Simulation summary

Formula, Symmetry, System, Method, Remark, Maximum zone-center phonon frequency (no LO-TO splitting) [1/cm], lab value
ordered In0.25Al0.75As, Pmm2, -, GGA-PBEsol, without LO-TO splitting, 369, -
ordered Zn1.5Cd0.5OS, C2, +3% equibiaxial strain in (001), r2SCAN meta-GGA, without LO-TO splitting, 448, -
GeMg2O4, Imma, +2% [001] uniaxial strain, PET-OMat-S (machine-learned potential), without LO-TO splitting, 746, "unstrained GeMg2O4 (Fd-3m): highest zone-centre phonon 777 cm⁻¹ (powder, Raman)"
hexagonal GeMn3, -, "under biaxial strain of +2.4% in the (11-20) plane, other dimensions fixed", PET-OMat-S (machine-learned potential), without LO-TO splitting, 285, -
S3Sc2, R-3, at 1 gigapascals, r2SCAN meta-GGA, without LO-TO splitting, 359, -
SrIrSn, P4/nmm, -, SevenNet-l3i5 (machine-learned potential), without LO-TO splitting, 172, -
ordered In0.25Ga0.75As0.75Sb0.25, P3m1, -, GGA-PBEsol, without LO-TO splitting, 254, -
ordered Al0.5In0.5P0.25As0.25Sb0.5, Cm, -1.5% [100] uniaxial strain, GGA-PBEsol, without LO-TO splitting, 355, -
InIrMgZr, F-43m, -, r2SCAN meta-GGA, without LO-TO splitting, 293, -
ordered AlAs0.5Sb0.5, Pmn21, at 6 gigapascals, r2SCAN meta-GGA, without LO-TO splitting, 395, -
Ni3S, Cmcm, +4.5% equibiaxial strain in (001), r2SCAN meta-GGA, without LO-TO splitting, 411, -
ordered Hf0.5Zr1.5Ag, P4mm, -, PET-OMAD-S (machine-learned potential), without LO-TO splitting, 197, -
Al5Pt4Rh, P4/m, -, PET-MAD-S 1.6 (machine-learned potential), without LO-TO splitting, 366, -
Cl3W, R-3c, -, DFT-LDA, "doubtful: a missing or small moment may come from starting with too little spin, or none; without LO-TO splitting", 399, -
CoFeSi2Sr, I-4m2, "under biaxial strain of +2.25% in the (001) plane, other dimensions fixed", PET-OMat-S (machine-learned potential), without LO-TO splitting, 380, -
HfLaMg6, P4/mmm, -, GGA-PBEsol, without LO-TO splitting, 265, -
TaAl3, P4/mmm, -, GGA-PBEsol, without LO-TO splitting, 296, -
γ-InSe, R3m, -1% equibiaxial strain in (0001), r²SCAN+D3(BJ), without LO-TO splitting, 233, "unstrained InSe (gamma (layered), R3m): highest zone-centre phonon 227 cm⁻¹ (Raman)"
AgLu2Pd, P4/mmm, +1% [110] uniaxial strain, r2SCAN meta-GGA, without LO-TO splitting, 127, -
MgZn3S2Te2, C2, -0.8% uniaxial strain along [100], r2SCAN meta-GGA, without LO-TO splitting, 350, -
Al2BaO4, C2, -1.2% [001] uniaxial strain, GGA-PBEsol, without LO-TO splitting, 941, -
Nb2Pd, I4/mcm, -, r2SCAN meta-GGA, without LO-TO splitting, 303, -
CaPd2AsP3, Imm2, "+2.4% biaxial strain in the (001) plane, other dimensions held", BEEF-vdW, without LO-TO splitting, 442, -
ordered Cd0.2Hg0.4Zn0.4Te, Imm2, -, PET-OMAD-S (machine-learned potential), without LO-TO splitting, 182, -